Within r2SCAN, Sr(SCN)2 (C2/c, No. 15) is found to have a volume per atom of 19 Å³ per atom. In the lab, Sr(SCN)2 (C2/c) shows a volume of 19.12 Å³/atom (diffraction).